Simulation summary

Q: What does r2SCAN meta-GGA give for rocksalt SnTe (Fm-3m)?
A: The volume is 32 Å³/atom.
When SnTe (Fm-3m) is measured, the volume is 31.11 Å³/atom (diffraction).

Task: estimate the PBE+D3(BJ) result for Sn5MgO6 (P4mm) (-0.8% biaxial strain in the (001) plane).
Answer: volume 17 Å³/atom